At the DD-RSH-CAM level, monoclinic C4Cl6 (#12) (pressurized to 3 GPa) shows a calculated direct band gap of 7.441 eV.
At the r2SCAN meta-GGA level, Cd3Hg2S3Te2 (I-4m2) shows a volume per atom of 29 A^3/atom.
At the rVV10 level, cubic CH4 (#217) (remark: doubtful: two programs disagree under rVV10) shows a volume per atom of 9 A^3/atom.
According to MACE-MPA-0 (machine-learned potential), tetragonal In3NiAg12 (#123) (under uniaxial strain of +1.2% in the [001] direction) has a volume per atom of 18 A^3/atom.
According to AM05+SOC, trigonal Ni2IrV2Si4 (#156) (under uniaxial strain of +2% in the [0001] direction) has a density of states N(E) averaged over approximately EF ± 0.2 eV of 0.625 states/eV per atom, a highest spin moment of any atom of 0.563 μ_B and a largest single-atom μ_orb (magnitude) of 0.017 μ_B.
According to r2SCAN meta-GGA, HMnOBr (Cmc21) has a formation energy of -1.4 eV atom⁻¹.
At the SevenNet-0+D3(BJ) (machine-learned potential) level, monoclinic C5H13Cl3N2Mg (#4) shows a volume per atom of 11 A^3/atom.
At the r2SCAN meta-GGA level, tetragonal Pd9Fe2Mg (#139) (I4/mmm ordered phase, 67% dissimilar pairs) shows a volume per atom of 15 A^3/atom.
According to DD-RSH-CAM, monoclinic C6N4 (#14) (under biaxial strain of +0.8% in the (010) plane) has a calculated energy band gap of 4.5 eV.
At the r2SCAN meta-GGA level, Pb3Sn2Se5 (I4/mmm) (-0.5% biaxial strain in the (001) plane) shows an εzz (z normal to the (001) plane) of 0.080 %.
At the r2SCAN meta-GGA level, orthorhombic NiCrW (#74) (under biaxial strain of -2% in the (010) plane) shows a density of states N(E) averaged over approximately EF ± 0.2 eV of 1.066 states/eV per atom and a mean in-plane stress σ∥ (positive = tensile) of -9.112 GPa.
According to DFT-LDA, CaH2Te2 (P-3m1) has a harmonic mean of the directional hole effective masses of 0.458 m0, a Hill shear modulus of 4.86 GPa, a VRH Young's modulus of 13.34 GPa, an elastic stiffness c11 of 28.00 GPa and an elastic stiffness c12 of 21.31 GPa.
According to PET-OMat-S (machine-learned potential), Co3Ni4 (I4/mmm) has a minimum optical phonon frequency ω_min at the Γ point (imaginary modes negative) of 95.53 cm^-1.
At the r2SCAN meta-GGA level, monoclinic ordered Mg0.125Zn0.875O (#8) (+1.6% biaxial strain in (100), no Poisson relaxation) shows an average nearest-neighbor distance of 1.992 Å, a shortest O–neighbor distance in the first coordination shell of 1.980 Å and a distance from oxygen to the furthest atom in its first coordination sphere of 2.011 Å.
At the HSEsol level, rhombohedral CrCoY2O6 (#148) shows a highest spin moment of any atom of 2.509 μ_B.
At the r2SCAN meta-GGA level, monoclinic Au4CdCa3Ba3 (#8) shows a density of states N(E) averaged over approximately EF ± 0.4 eV of 0.689 states/eV per atom.
At the HSE12s level, antiperovskite SnSr3O (#221) (remark: doubtful: the gap is so narrow that the bands may be crossed or inverted) shows a calculated energy band gap of 0.1 eV.
According to MACE-MPA-0 (machine-learned potential), TaIrCoCu (F-43m) has an elastic stiffness c11 of 220.7 GPa, an elastic stiffness c12 of 225.8 GPa and an elastic stiffness c44 of 124.1 GPa.
According to HSE06 hybrid DFT, tetragonal AlCr4 (#87) has a formation energy of 0.7 eV atom⁻¹.
According to r2SCAN meta-GGA, NbAl2Co (I4/mmm) (spins alternating (110) planes) has a density of states N(E) averaged over approximately EF ± 0.4 eV of 0.717 states/eV per atom and a highest spin moment of any atom of 1.781 μ_B.
According to r2SCAN meta-GGA, In2Au4BiSb (Amm2) (+1.6% uniaxial strain along [010]) has a lattice parameter a of 16.54 Å, a b-axis length of 4.028 Å, a cell length c of 10.79 Å, a density of 12.45 g cm⁻³, an average nearest-neighbor distance of 2.831 Å and a shortest In–neighbor distance in the first coordination shell of 2.845 Å.
According to mBEEF, tetragonal CdPbF4 (#123) has a volume per atom of 16 A^3/atom.
According to mTASK, rhombohedral InScNa2Cl6 (#146) (remark: doubtful) has a harmonic mean of the directional hole effective masses of 4.075 m0.
At the SevenNet-0 (machine-learned potential) level, tetragonal Ni2La3O6 (#139) (under biaxial strain of -1.2% in the (001) plane) shows a volume per atom of 14 A^3/atom. In the lab, unstrained Ni2La3O6 (I4/mmm) shows a volume of 13.83 Å³/atom (298 K, diffraction).